DFT results

## magnesium zinc oxide MgZnO2 [P-4m2], under uniaxial strain of +1% in the [001] direction
rigid-ion Morse (force field) results
volume per atom: 12 Å^3/atom

## lithium lanthanum yttrium selenide Li2LaYSe4 [P2/m]
r2SCAN results
volume per atom: 25 Å^3/atom

## MoW3S4O4 [Pm]
LDA results
volume per atom: 14 Å^3/atom

## intermetallic CaSc2Ir3 [P4/mmm]
HSE12s results
volume per atom: 17 Å^3/atom

## Cd2Sn2AsSb3 [C2]
r2SCAN results
volume per atom: 33 Å^3/atom

## sodium silver chloride NaAg4Cl5 [I4/mmm], under uniaxial strain of +0.75% in the [001] direction
GFN1-xTB (tight binding) results
volume per atom: 21 Å^3/atom

## Ni2CuAg5 [P2/m]
PBEsol results
volume per atom: 14 Å^3/atom

## Na3KH2O2Cl2 [Pm]
r2SCAN results
volume per atom: 16 Å^3/atom

## Be2SiGeP3Sb [P1]
SCAN+rVV10 results
volume per atom: 19 Å^3/atom

## intermetallic TaPt [P4/nmm], +3% (100) biaxial strain
MS-B86bl results
volume per atom: 17 Å^3/atom

## Zn2CdHgS3Se [Pm], -2.4% biaxial strain in the (001) plane
Stillinger-Weber (force field) results
volume per atom: 22 Å^3/atom

## GaAl3InCuO8 [R3m], -1% (0001) biaxial strain
HSE06 results
volume per atom: 10 Å^3/atom

## orthorhombic platinum silicide [Pnma], under uniaxial strain of -2% in the [001] direction
mBEEF results
volume per atom: 14 Å^3/atom
measured: unstrained PtSi (Pnma): volume = 14.95 Å³/atom (diffraction)

## beryllium mercury manganese selenide BeHgMnSe3 [Imm2]
PBEsol results
remark: not the ground state
volume per atom: 23 Å^3/atom

## RaTiO3 [Pm-3m]
r2SCAN+D3(BJ)-ATM results
volume per atom: 13 Å^3/atom

## GeCu2O4 [C2/c]
HSE06 results
volume per atom: 11 Å^3/atom